Calculated properties

- Fe3GaTa2 (P63/mmc, No. 194): r2SCAN+DMFT at 600 K with a fixed double counting resistivity's change with a tenth of the assumed scattering rate 19 %, paramagnet's electronic thermal conductivity at 600 K by DMFT 14.1 W/(m K)
- BrIn5Se5 (Pmn21, No. 31): r2SCAN+rVV10 density 5.91 g/cm³, energy above competing phases 5 meV/atom, cohesive energy 3.25 eV/atom
- AlCaGeH (P63mc, No. 186): r2SCAN volume 18.6 Å³/atom
- Bi4STe5 (R-3m, No. 166): r2SCAN+rVV10 formation energy -0.30 eV/atom
- C3Hf2OZr2 (R-3m, No. 166): r2SCAN shear modulus 159 GPa, Young's modulus 386 GPa
- C5Ca4Ni2Ru(201) slab (C2/m, No. 12): r2SCAN work function 3.13 eV
- Mg3S2Se (P-3m1, No. 164), temperature: 900, bands: hse06, carriers: holes, doping: 19: AMSET without the carriers' screening of phonons (r2SCAN's bands fitted to HSE06's, with spin-orbit coupling) mobility of holes at 900 K by AMSET 3 cm²/(V s), mobility of holes at 900 K by AMSET along the second-best axis 4 cm²/(V s), share of polar phonons in the pure crystal's scattering of holes at 900 K 92 %, rate at which polar phonons scatter holes in the pure crystal at 900 K 618.9 per ps, mobility with 10¹⁹ holes per cm³ at 900 K by AMSET 2 cm²/(V s), conductivity with 10¹⁹ holes per cm³ at 900 K by AMSET 4 S/cm
- CsF3Fe (C2/c, No. 15): r2SCAN+U net magnetic moment 0.27 μB/atom; vs experiment: CsF3Fe (6H, P63/mmc): saturation moment per atom = 0.262 μB
- NaBC (P63/mmc): r2SCAN calculated least direct gap 1.27 eV
- Fe2(SO4)3 (P21/c): HSE06 volume 12.5 Å³/atom; vs experiment: volume = 11.60 Å³/atom (diffraction)
- alpha-Cu3O8V2 (P-1, No. 2): Boltzmann equation in r2SCAN+U share of the lattice thermal conductivity that is tunnelling between modes at 300 K by the Boltzmann equation in r2SCAN+U 15.00 %, mean width of the phonons, as a share of their frequency, at 300 K by the Boltzmann equation in r2SCAN+U 4.00 %
- AgCd2InS4 (Cm): r2SCAN+rVV10 bulk modulus 59 GPa